formula, space group, system, theory, remark, result, experiment
WTi2VO8, "Pmmm, orthorhombic", -1.5% [100] uniaxial strain, SevenNet-0 (machine-learned potential), doubtful: it relaxed to a cell whose proportions differ from the given one's by over 8%, mean atomic volume 11.1 Å³ per atom, -
WSe2, -, sheet, LDA, -, average electron effective mass 0.57 m₀, -
PtNiGe2, "Pmc2_1, orthorhombic", -, PET-OMat-S (machine-learned potential), -, mean atomic volume 15.2 Å³ per atom, -
Sb4Ga2Se6Te3, -, "2D sheet, biaxial strain ε∥ = +2%", PBE, -, nearest-neighbor distance averaged over all atoms 2.646 Å; geometric thickness (center to center of the outermost atoms) 8.518 Å; minimum first-shell distance around Se 2.430 Å; maximum distance from Se to its first-shell neighbors 2.906 Å, -
rutile-type CoF2, -, -2.4% (001) biaxial strain, r2SCAN, -, mean atomic volume 11.2 Å³ per atom, unstrained CoF2 (P42/mnm): volume = 11.69 Å³/atom (diffraction)
TaRuS4, P21/c, at 10 GPa, r2SCAN, -, calculated Eg 0.00 eV, -
SiGe, R3m, -, PBE, -, calculated Eg^dir 0.453 eV, -
ZrIr3B2, "P6/mmm, hexagonal", in the ZrCo3B2 lattice, PBE, -, "nearest-neighbor distance averaged over all atoms 2.189 Å; ⟨dNN⟩ (Ir site, 4-fold coordination) 2.068 Å", -
Hf3Co2Si3, Cmcm, "+2% biaxial strain in the (001) plane, other dimensions held", PW91, -, mean density of states in a window of roughly ±0.4 eV centred on EF 0.731 states/eV per atom, -
NiBN2, "P-6m2, hexagonal", -, LDA, -, mean atomic volume 10.6 Å³ per atom, -
IrRuGe2, "Pmc2_1, orthorhombic", -, PET-OMAD-S (machine-learned potential), -, bulk modulus K 196 GPa, -
2H-SiC, -, -, PBEsol, without LO-TO splitting, top zone-centre optical mode 828 cm-1, "SiC (3C (zinc blende), F-43m): highest zone-centre phonon = 797.5 cm⁻¹ (292 K, FTIR reflectance)"
TaMoN2, "P-3m1, trigonal", in the VMoN2 lattice, LDA, -, mean density of states in a window of roughly ±0.2 eV centred on EF 0.332 states/eV per atom; average band velocity magnitude at EF 6.966 10⁵ m/s, -
MgHgZnTe3, "P3m1, trigonal", -4.5% (0001) biaxial strain, PBE, without LO-TO splitting, top zone-centre optical mode 272 cm-1, -
Mn3O4, "I4_1/amd, tetragonal", -2.25% [001] uniaxial strain, MACE-MPA-0 (machine-learned potential), not the ground state, mean atomic volume 11.9 Å³ per atom, unstrained Mn3O4 (I41/amd): volume = 11.22 Å³/atom (diffraction)
GdFe2Ga2Al8, "Cmcm, orthorhombic", -, PBE+U, -, enthalpy of formation -0.33 eV/atom, -